First-principles data

crystal	space group	case	method	bulk modulus B [GPa]	experiment
B1 indium(III) nitride	-	-	r2SCAN+SOC	186	bulk modulus = 170 GPa
CoPdF$_4$	Cmmm	-	SevenNet-l3i5 (machine-learned potential)	112	-
GeSiO4	F-43m	-	AM05	122	-
ScN	Fm-3m	on the lattice of TiN	LDA	451	ScN (Fm-3m): bulk modulus = 221 GPa (powder, synchrotron XRD in a diamond anvil cell to 53.9 GPa)
TiCrB	P$\bar{6}$2m	-	PET-OMat-S (machine-learned potential)	203	-
CoNiIn$_2$	P4/mmm	-	MACE-MPA-0 (machine-learned potential)	123	-
ordered Ga$_{0.4}$Al$_{0.6}$N	R3m	-	SevenNet-l3i5 (machine-learned potential)	185	-
B1 hafnium mononitride	-	-	LDA	310	bulk modulus = 260 GPa
langasite-type Sr$_3$Al$_3$Si$_2$TaO$_{14}$	-	in the unit cell of Sr$_3$Ga$_3$Si$_2$TaO$_{14}$	PBEsol	90	-
CoPt$_2$Cu	I$\bar{4}$m2	-	EAM (force field)	220	-
Hg3ZnS2Se2	P3m1	-	MACE-MPA-0 (machine-learned potential)	44	-
GaAl2As3	Cm	Cm order with 39% unlike pairs	PBEsol	72	-
SbO	Pm$\bar{3}$m	-	AM05	111	-
Co$_2$NiAg	Pmm2	-	EAM (force field)	143	-
NiAs-type aluminum arsenide	P6$_3$/mmc	-	PBE+D3(BJ)	91	bulk modulus = 73 GPa (NiAs type, high-pressure phase, extrapolated to zero pressure, EDXD)
ordered Ca$_{0.5}$Sr$_{0.5}$O$_2$	C2/m	-	PBEsol	80	-